| Formula | Space group | Case | Method | Remark | Result | experiment |
|---|---|---|---|---|---|---|
| SrHfNi2Sb2 | R3m | neutral Sb-on-Hf antisite, 24-atom cell | PBEsol | - | mean radial shift ⟨Δr⟩ of the defect's first neighbours (negative if inward) -0.010 Å; displacement d_max of the most displaced host atom 0.090 Å | - |
| In5PAs4 | R3m | Ge substituting for As (site 1 of 4), 6.25% Ge | LDA | doubtful | total spin magnetic moment of the cell 0.251 Bohr magnetons; maximum atom-resolved spin moment 0.069 Bohr magnetons | - |
| GeSi₂C₂Sn | No. 156 | - | PBE | - | mean atomic volume 15.8 A^3/atom | - |
| ordered GaP₀.₈As₀.₂ | No. 82 | - | PBE | - | unit-cell parameter a 8.778 Å; lattice parameter c 5.553 Å | - |
| Ba₂OS | No. 166 | neutral Ba vacancy (V_Ba), 28-atom cell, chemical potentials of the pure elements | optB88-vdW | doubtful: it includes the strain energy of another functional's geometry | formation energy E_f 6.78 eV | - |
| Zr₂CN | No. 6 | Cl incorporated on the C sublattice (Cl_C) (site 2 of 4), with 12.5% chlorine | r²SCAN | - | density of states within about 0.4 eV of the Fermi energy 0.321 states/eV per atom | - |
| ordered NiGe₀.₅Si₀.₅ | - | thin (100)-oriented layer, with a thickness of about 9 Å | PBE+rVV10L | - | density of states within about 0.2 eV of the Fermi energy 0.375 states/eV per atom | - |
| TaVO5 | P21/m | (010) surface, 9.3 Å film | HSE06 | - | computed Eg^dir 2.593 eV | - |
| Cs3KAg4Ti2Te8 | Amm2 | - | PBEsol | - | mean atomic volume 33.6 A^3/atom | - |
| TiSiC₂ | No. 160 | - | LAK | doubtful: it includes the strain energy of another functional's geometry | E_f -0.17 eV per atom | - |
| CsRbAgSbCl6 | F-43m | - | PBEsol | - | mean atomic volume 29.2 A^3/atom | - |
| HfO2 | P42/nmc | neutral O vacancy, under +3% of biaxial strain in the (001) plane, 24-atom cell, O-rich | SevenNet-l3i5+D3(BJ) (machine-learned potential) | - | formation energy E_f 6.67 eV | - |
| MgZnO2 | Cmmm | In substituting for Zn, under +1.6% of biaxial strain in the (001) plane ({001} on the underlying tetragonal axes), 1 in 8 | PBE | - | computed largest spacing between adjacent energy levels near the Fermi level 1.671 eV; computed ε(lowest unoccupied) − ε(highest occupied) 0.000 eV | Mg0.5Zn0.5O (alloy): band gap 4.5 eV (film) |
| NbTaLi₂O₆ | No. 146 | neutral Li vacancy (V_Li) (site 1 of 2), 40 atoms per supercell | r²SCAN | - | total spin magnetic moment of the cell 0.995 Bohr magnetons; maximum atom-resolved spin moment 0.067 Bohr magnetons | - |
| SnSi2GeO8 | P1 | neutral O vacancy (site 6 of 8), 24-atom cell, from the pure elements | r²SCAN | - | formation energy E_f 4.19 eV | - |
| tetragonal SnO | - | ultrathin sheet, 1-layer | LDA (VWN) | - | computed E_gap 2.94 eV | SnO (P4/nmm): optical gap 4.2 eV (nanostructure, 1 layer, electron energy-loss onset) |